Calculated properties

Q: What does PBEsol+SOC give for antiperovskite Mn4N in Pm-3m?
A: The net magnetic moment is 2.3 μB/atom.
In experiments on it, the saturation moment per atom is 0.24 μB (0 K, magnetization).

Task: estimate the LDA result for TaRuCoZn in F-43m.
Answer: volume 13 Å³/atom

Q: What does r²SCAN give for MgRuGe2O6 in C2/m (with the lattice vectors of MgRuPb2O6)?
A: The net magnetic moment is 0.1 μB/atom.

Task: estimate the HSE06 result for Hf3Co4Zn in R-3m (remark: doubtful).
Answer: volume 16 Å³/atom

Q: What does HSE06 give for HgMgSe2 in Pmc21 (+2.4% biaxial strain in the (001) plane)?
A: The longest distance from Hg to its first shell of neighbours is 2.700 Å and the strain normal to the (001) plane is -1.963 %.

Task: estimate the r2SCAN+D3(BJ) result for ordered Mg0.8Cd0.2S0.2Se0.8 in Imm2.
Answer: computed band gap 2.9 eV

Task: estimate the PET-MAD-S 1.6 (machine-learned potential) result for GaAl4N5 in Imm2.
Answer: elastic Debye temperature 862.0 K

Q: What does optB86b-vdW give for SrPbTeO6 in P312?
A: The volume is 15 Å³/atom.

Task: estimate the CHGNet 0.3.0 (machine-learned potential) result for SrPt5 in P6/mmm (biaxially strained by -1.2% in the (10-10) plane).
Answer: volume 19 Å³/atom
As measured, unstrained SrPt5 (P6/mmm) has a volume of 18.35 Å³/atom (diffraction).

Q: What does GGA-PBEsol give for ScAuGe in F-43m (-0.8% axial strain in the [111] direction)?
A: The volume is 20 Å³/atom.
In the lab, unstrained ScAuGe (P63mc) shows a volume of 18.34 Å³/atom (diffraction).

Task: estimate the SevenNet-0 (machine-learned potential) result for Mo2PtAg in Pmm2.
Answer: formation energy 0.0 eV/atom

Q: What does HSE06 give for Nb8AsP7 in Cmm2?
A: The volume is 16 Å³/atom.

Q: What does r2SCANh give for KAlS2 in P-4m2?
A: The volume is 26 Å³/atom.

Task: estimate the r²SCAN result for YbPd2Si2 in I4/mmm (remark: doubtful: the average over energy may be far from the value at the Fermi level itself, and can even change the other way).
Answer: density of states within about 0.2 eV of the Fermi level 1.550 states/eV per atom

Q: What does LDA give for Sr2SH2 in P-3m1?
A: The hole mass (harmonic mean over directions) is 0.532 m_e.

Task: estimate the PET-OMat-S (machine-learned potential) result for Co2AlGe2 in P-3m1.
Answer: formation energy -0.3 eV/atom